Computed values

When MoWRu4Co2 (P-6m2, #187) (superlattice with 1/1 periodicity) is calculated with revPBE, the magnetization M is 0.44 μB/atom.
We ran PET-MAD-S 1.6 (machine-learned potential) on platinum (Fm-3m, #225) and found that its volume is 15.4 Å³/atom. When it is measured, the volume is 15.08 Å³/atom (diffraction).
When SiGe (Pmma, #51) (superlattice with 2/2 periodicity) is calculated with DFT-r2SCAN, the mean interatomic distance between silicon and its 4 nearest neighbouring atoms is 2.385 Å.
When V4Ga2PN (P-6m2, #187) (superlattice with 2/2 periodicity) is calculated with DFT-PBE, the theoretical density is 6.060 g/cm3, the mean nearest-neighbour (NN) spacing is 2.283 Å, the a is 3.102 Å, the unit-cell parameter c is 25.53 Å, the mean interatomic distance between nitrogen and its 6 nearest neighbouring atoms is 2.029 Å and the mean interatomic distance between phosphorus and its 6 nearest neighbouring atoms is 2.270 Å.